First-principles data

PET-MAD-S 1.6+D3(BJ) (machine-learned potential) gives ZnGeN2 (R-3m) (-1.2% biaxial strain in the (0001) plane) a lowest optical phonon frequency at Γ (imaginary shown as negative) of 113.8 cm-1, an isotropic average of the lattice thermal conductivity tensor at 300 K of 9.092 W/m·K, a κ$_{ph}$(300 K) perpendicular to the c axis of 10.29 W/m·K, a c-axis component of the lattice thermal conductivity tensor at 300 K of 6.698 W/m·K and an average κ$_L$ at 300 K (isotopically pure) of 9.308 W/m·K.

HSE06 predicts that sodium platinum hydride (Na$_2$PtH$_4$) (No. 139) has a theoretical direct gap E$_g$,dir of 3.220 eV.

r2SCAN gives rock-salt NbC (Fm-3m) (-0.8% biaxial strain in the (111) plane) a V/N of 11.1 Å^3/atom. Experiment gives unstrained NbC (Fm-3m) a volume of 11.16 Å³/atom (diffraction).

PBEsol gives rutile stannic oxide (at 4 GPa) a cell parameter a of 4.735 Å, a c of 3.210 Å, a crystallographic density D$_x$ of 6.955 g/cm³, a mean nearest-neighbour distance of 2.050 Å, a minimum distance from O to its nearest neighbors of 2.050 Å and a maximum first-shell O–neighbour separation r$_{max}$ of 2.064 Å. Measurements on SnO2 (P42/mnm) at ambient pressure find a = 4.74, c = 3.187 Å (powder, room-temperature XRD). Measurements on SnO2 (cassiterite, P42/mnm) at ambient pressure find a density of 6.95 g/cm³ (single crystal).

AM05 predicts that aluminum niobium carbide (AlNbC) (No. 160) (remark: doubtful: it includes the strain energy of another functional's geometry) has a formation energy per atom of -0.25 eV/atom.

BLYP predicts that h-ScN (P63/mmc) has a harmonic average of the effective mass of holes over crystal directions of 0.344 m0.

PBEsol gives TiNbSi (P3m1) a N(E) within ~0.2 eV of E$_F$ of 0.739 states/eV per atom, an average v$_F$ of 3.782 10⁵ m/s, an elastic stiffness constant C$_{11}$ of 157.9 GPa, an elastic stiffness constant C$_{12}$ of 94.42 GPa, an elastic stiffness constant C$_{13}$ of 131.3 GPa and an elastic stiffness constant C$_{33}$ of 209.6 GPa.

r2SCAN gives TiMo$_2$ intermetallic (No. 139) a V/N of 15.7 Å^3/atom.

PBEsol gives In2NAs (P-4m2) a bulk modulus B$_0$ of 83 GPa.

PET-OMAD-S+D3(BJ) (machine-learned potential) predicts that tin cadmium telluride (SnCdTe$_2$) (No. 115) has a V/N of 38.0 Å^3/atom.

PBE predicts that ε-HfH2 (I4/mmm) (remark: doubtful) has an average v$_F$ of 4.789 10⁵ m/s.

GFN1-xTB (tight binding) predicts that cubic boron arsenide (+2.4% uniaxial strain along [001]) has a V/N of 13.2 Å^3/atom. Measurements on unstrained BAs (F-43m) find a volume of 13.63 Å³/atom (diffraction).

PBEsol predicts that AlBPSb (No. 156) (remark: without LO-TO splitting) has a maximum zone-center phonon frequency (no LO-TO splitting) of 660 cm-1.

PET-OMat-S+D3(BJ) (machine-learned potential) predicts that rutile GeO2 (P42/mnm) (+1.5% biaxial strain in the (001) plane) has a strain energy per atom of 4.344 meV atom⁻¹ and a direction-averaged in-plane stress σ$_{ip}$ (positive for tension) of 4.628 GPa.

PBEsol gives altaite (lead(II) telluride) (+1.5% biaxial strain in the (001) plane) a lowest optical phonon frequency at Γ (imaginary shown as negative) of 19.07 cm-1.

PET-OMat-S (machine-learned potential) predicts that antifluorite sodium telluride (-2.4% biaxial strain in the (001) plane) has a strain energy per atom of 4.101 meV atom⁻¹ and a direction-averaged in-plane stress σ$_{ip}$ (positive for tension) of -0.884 GPa.